Compound & Space group & System & Method & Remark & Result & experiment \\
\hline
spinel zinc ferrite & - & - & RPBE & - & elastic stiffness constant C33 194 GPa; elastic stiffness constant C44 75.0 GPa; elastic stiffness constant C66 75.0 GPa & C44 = 75.9 GPa (single crystal, 0 K, ultrasound velocity) \\
orthopyroxene manganese metagermanate & - & - & SCAN & in its own antiferromagnetic order & magnetic moment 0.00 μB per atom & - \\
defect chalcopyrite cadmium thiogallate & - & on the r2SCAN structure & CAM-B3LYP & - & calculated energy band gap 5.97 eV & band gap = 3.44 eV (single crystal, photoelectric measurements) \\
D023 ZrAl3 & I4/mmm & - & HSEsol & - & ΔE_f -0.57 eV atom⁻¹ & formation enthalpy = -196 kJ/mol (Knudsen effusion) \\